Computed values

Ga₃B₃As₄Sb₂ in P3m1, #156
functional: LDA
computed band-gap energy: 0.00 eV

La2S2Te in Immm
functional: DD-r²SCANH
computed band-gap energy: 3.29 eV

Ti₅Al₂ in C2/m, #12
functional: PBEsol
computed band-gap energy: 0.00 eV

Si₅C₃ in Amm2, #38, at 12 GPa
functional: HSE06
computed band-gap energy: 0.00 eV

Ca₂ScWO₆ in C2/m, #12
functional: HSE12+SOC
computed band-gap energy: 0.00 eV

Sr3Ca3SnS8 in R-3m, -3% uniaxial strain along [11-20]
functional: HSE06
computed band-gap energy: 1.98 eV

Mg₂BeHgZn₂Te₆ in C2, #5, +4.5% shear strain between [100] and [010]
functional: HSE06
computed band-gap energy: 1.95 eV

In2GaAl3As6 in P31m
functional: TASK
computed band-gap energy: 1.82 eV

TiSnS3Se in Pm
functional: MS0
computed band-gap energy: 0.00 eV

LiSnNO in R3m, #160, on the lattice of LiGeNO
functional: LDA
computed band-gap energy: 1.52 eV

La2TiNbGe2 in P-4m2
functional: PBEsol+DMFT
computed band-gap energy: 0.00 eV

V8N in Fm-3m
functional: PBEsol
computed band-gap energy: 0.00 eV

ordered BaGe₁.₅Si₀.₅ in P6̄m2, #187
functional: HISS+SOC
computed band-gap energy: 0.00 eV

TiMo₂Ru in Immm, #71
functional: HSE12s
computed band-gap energy: 0.00 eV

zincblende BP
functional: PBEsol
computed band-gap energy: 1.12 eV
measured: band gap 2.0 eV (300 K)

Y₂Co₂In in Immm, #71
functional: HISS
remark: doubtful: the cell isn't fully relaxed
computed band-gap energy: 0.00 eV